Calculated properties

At the rigid-ion Morse (force field) level, cuprite (copper(I) oxide) shows a volume of 13 Å³ per atom. When it is measured, the volume is 12.96 Å³/atom (diffraction).
According to PET-OMat-S (machine-learned potential), PdAuInSb (space group P3m1) has a volume of 22 Å³ per atom.